| Crystal | Space group | Method | Atomic volume [Å³/atom] | measured |
|---|---|---|---|---|
| PtRh₂CoAl₄ | C2/m | DFT (PBEsol) | 13.0 | - |
| La₃In₂Ge | P3̄m1 | DFT (PBEsol) | 27.8 | - |
| Y2Pd5Si2 | P4/mmm | DFT-LDA | 16.2 | - |
| Pt₄CoNi₃Ga₄ | P1̄ | r2SCAN meta-GGA | 13.4 | - |
| BeCuAgCl4 | I-4 | M06-SX | 22.5 | - |
| CuAl2-type In₂Cu | I4/mcm | MACE-MPA-0 (machine-learned potential) | 20.3 | - |
| TiNb₂Mo₃ | Cmm2 | r2SCAN meta-GGA | 16.5 | - |
| PtGeTe | Pca21 | rev-vdW-DF2 | 21.7 | - |
| zinc-blende BeSe | F-43m | DFT (PBEsol) | 16.9 | - |
| Ti3NiPt3Bi4 | Cm | r2SCAN meta-GGA | 22.1 | - |
| ordered PbS₀.₂₅Te₀.₆₂₅Se₀.₁₂₅ | P2/m | HSE06 hybrid DFT | 31.7 | - |
| ordered Sc₃Hf₁.₅Ti₀.₅N₄ | Cm | DFT (PBEsol) | 12.4 | - |
| CsRbFeH₄ | I4̄m2 | DFT-LDA | 20.2 | - |
| CdPbAsSb | I212121 | r2SCAN meta-GGA | 33.2 | - |
| Cu2AgZn4 | C2/m | r2SCAN meta-GGA | 13.9 | - |
| Au₂Ag₃Zn₆ | C2/m | r2SCAN meta-GGA | 16.5 | - |
| YTaN₂O | Pnma | MACE-MPA-0 (machine-learned potential) | 12.6 | - |
| TiTa₂NbC₄ | I4̄m2 | DFT (PBEsol) | 10.7 | - |
| CsAgS3 | C2/c | HSE06 hybrid DFT | 30.8 | - |
| ordered Sn₀.₅Si₃.₅C | Cm | DFT (PBEsol) | 17.2 | - |
| YRhPdIn | F4̄3m | r2SCAN meta-GGA | 18.6 | - |
| Sr₂Ti₂Bi₂OF₂ | I4/mmm | r²SCAN+SOC | 20.2 | - |
| Sr₂P | Fd3̄m | r2SCAN meta-GGA | 42.2 | - |
| TaNbO₅ | P2₁/m | DFT (PBEsol) | 13.8 | - |
| V₂Bi | I4/mmm | r2SCAN meta-GGA | 18.6 | - |
| tetragonal potassium azide | I4/mcm | r2SCAN meta-GGA | 16.2 | volume = 16.62 Å³/atom (diffraction) |
| CaMgIn | P4/nmm | r2SCAN meta-GGA | 27.9 | - |
| ordered Ga₀.₂Al₀.₈P₀.₄As₀.₆ | Imm2 | r2SCAN meta-GGA | 21.8 | - |
| RbLi2InCl6 | R-3 | PET-OMAD-S+D3(BJ) (machine-learned potential) | 25.8 | - |
| RuRh₃ | I4/mmm | r2SCAN meta-GGA | 13.7 | - |
| germanium carbide (GeC) | P4₂/mnm | r2SCAN meta-GGA | 12.5 | - |
| Ti₂Si | P6₃/mmc | r2SCAN meta-GGA | 15.0 | - |